We ran DFT (PBEsol) on NaAg3TiSe4 (P-43m) and found that its elastic constant C44 is 4.53 GPa, its Poisson's ratio (Hill average) is 0.402, its longitudinal speed of sound in a polycrystal is 3.032 km/s and its elastic Debye temperature is 139.8 K. We ran DFT (PBEsol) on PdIr7Si4 (I-42m) and found that its formation energy is -0.51 eV/atom. When In2Ga2SSe3 (Pm) (-3% biaxial strain in the (001) plane, other dimensions held) is calculated with rVV10, the lowest optical phonon at the zone centre (negative if imaginary) is 45.97 cm⁻¹. We ran PET-OMAD-S (machine-learned potential) on Cu3TaS2Te2 (Cmm2) (remark: without LO-TO splitting) and found that its highest zone-center phonon is 398 cm-1. When Na2ScInCl6 (R3) is calculated with r2SCAN meta-GGA, the lowest optical phonon at the zone centre (negative if imaginary) is 43.52 cm⁻¹, the mean electronic relative permittivity is 3.203, the long-wavelength refractive index (mean over directions) is 1.790 and the birefringence (extraordinary less ordinary index) is 0.001. We ran PBEsol+DMFT on TiSiC2 (P-4m2) (under 4.5 GPa) and found that its largest lasting moment of a d shell in the paramagnet is 0.047 μB and its largest instantaneous moment of a d shell is 1.443 μB. When Rh2ZnAl (P4/mmm) is calculated with HSE12s, the lowest optical phonon at the zone centre (negative if imaginary) is 142.2 cm⁻¹. We ran GFN1-xTB (tight binding) on Pb4SnSe2Te3 (R3m) and found that its volume is 27.5 Å³/atom. We ran PBEsol+D3 on cadmium(II) sulfide (CdS) (P4_2/mnm) and found that its calculated band gap is 1.07 eV. Experimentally, CdS (P63mc) has a band gap of 2.42 eV. We ran PET-OMat-S (machine-learned potential) on La2MnCo3Ge4 (C222) (remark: doubtful: the cell and its end members may not have kept one structure) and found that its energy of mixing from LaMn2Ge2 and LaCo2Ge2 in the I4/mmm structure is 8.247 meV/atom. We ran DFT (PBEsol) on NaCl-type lanthanum monoselenide and found that its elastic constant C44 is 16.30 GPa, its Poisson's ratio (Hill average) is 0.307, its longitudinal speed of sound in a polycrystal is 4.328 km/s, its transverse speed of sound in a polycrystal is 2.285 km/s and its elastic Debye temperature is 252.7 K. Experimentally, it has a Debye temperature of 231 K (calorimetric, low-temperature specific heat). When CuPbSeTe (Amm2) is calculated with rVV10, the volume is 26.9 Å³/atom. When MoCo2 (Immm) is calculated with r2SCAN meta-GGA (remark: doubtful; without LO-TO splitting), the highest zone-center phonon is 251 cm-1. We ran RPA@PBEsol on CrPt2 (Immm) (remark: not the ground state; doubtful: it includes the strain energy of another functional's geometry) and found that its formation energy is -0.27 eV/atom. We ran r2SCAN meta-GGA on Pb3SnO6 (R-3) (under 6 GPa) and found that its lowest optical phonon at the zone centre (negative if imaginary) is 44.59 cm⁻¹. We ran HSE06 hybrid DFT on Sc2ZrAuCu2Al3 (Amm2) and found that its formation energy is -0.55 eV/atom. We ran DD-r2SCANH on magnesium pyrovanadate (Mg2V2O7) (P-1) and found that its calculated band gap is 5.49 eV. When NiPS (P3m1) is calculated with DFT-LDA, the formation energy is -0.34 eV/atom. When copper(II) niobate (CuNb2O6) (P-1) is calculated with r2SCAN meta-GGA (remark: not the ground state), the formation energy is -2.39 eV/atom. We ran r2SCAN+rVV10 on HfTi2V6Mn3 (Immm) and found that its volume is 13.5 Å³/atom. When CsNaAg2Se2 (P-3m1) is calculated with r2SCAN meta-GGA, the hole mass (harmonic mean over directions) is 0.190 m_e. When Bi4SOSe2Cl4 (Cm) is calculated with r2SCAN+D3(BJ), the lattice constant a is 23.02 Å, the lattice constant b is 3.945 Å, the lattice constant c is 7.534 Å, the density is 6.042 g/cm³, the mean distance to the nearest neighbour is 2.616 Å and the β of the conventional cell is 108.0 °. We ran HSE06 hybrid DFT on Mg2ZnCdHf2O8 (Imm2) (on the lattice of Mg2ZnCdPt2O8) and found that its calculated smallest direct gap is 4.948 eV. When SrPtGe3 (I4mm) (uniaxial [001] strain of +2.4%) is calculated with HSE06 hybrid DFT, the density of states within about 0.2 eV of the Fermi level is 0.267 states/eV per atom, the energy relative to the unstrained cell is 3.501 meV/atom and the uniaxial stress, positive in tension is 2.171 GPa.